Calculated properties

TbTc2Si2 (I4/mmm); r2SCAN; volume 17.1 Å³ per atom
Sr2NiNbO6 (I4/m); r2SCAN; volume 12.0 Å³ per atom
MgNi2Ge (Fm-3m); r2SCAN; volume 12.5 Å³ per atom
Ce7N8Te2 (C2/m); r²SCAN+rVV10; volume 18.9 Å³ per atom
ThRhZn (Pnma); r2SCAN; volume 20.1 Å³ per atom
Mg2ThN2 (P-3m1); r2SCAN; volume 13.9 Å³ per atom
Ca3S2F2 (R-3m); PBEsol; volume 18.5 Å³ per atom
K2ZnGeO4 (I-4); r2SCAN; volume 15.1 Å³ per atom
Sc3Pd (Pnma); r2SCAN; volume 21.8 Å³ per atom
triuranium disilicide (U3Si2) (P4/mbm); r2SCAN; volume 21.9 Å³ per atom
Ag3Al3(PO4)4 (P-1); r2SCAN; volume 11.3 Å³ per atom
LaIrIn (P-62m); r2SCAN; volume 23.3 Å³ per atom
NaRaAl4O6N (P6_3mc); PBEsol; volume 12.6 Å³ per atom
CaThSi2 (Pmmn); r²SCAN+rVV10; volume 23.7 Å³ per atom
RaBaO2 (Fd-3m); r2SCAN; volume 22.4 Å³ per atom
vacancy-ordered double perovskite cesium zirconium bromide; rev-vdW-DF2; volume 35.0 Å³ per atom
LISe (LiInSe2) (R-3m); r²SCAN+rVV10; volume 21.3 Å³ per atom
Li3LuI6 (C2); r²SCAN+rVV10; volume 34.3 Å³ per atom
ZrTeO4 (P21/c); r²SCAN+rVV10; volume 13.1 Å³ per atom
GeIBr (R-3m); HSE06+D3; volume 31.3 Å³ per atom
barium metatantalate (BaTa2O6) (Fm-3m); r2SCAN; volume 14.1 Å³ per atom
ordered NiSn0.25Ge0.75 (P-6m2); r2SCAN; volume 14.6 Å³ per atom
RbRh2As2 (I4/mmm); r²SCAN+rVV10; volume 22.1 Å³ per atom
lead zirconium oxide (PbZrO3) (Ima2); r2SCAN; volume 14.3 Å³ per atom [measured: PbZrO3 (Pbam): volume = 14.25 Å³/atom (300 K, diffraction)]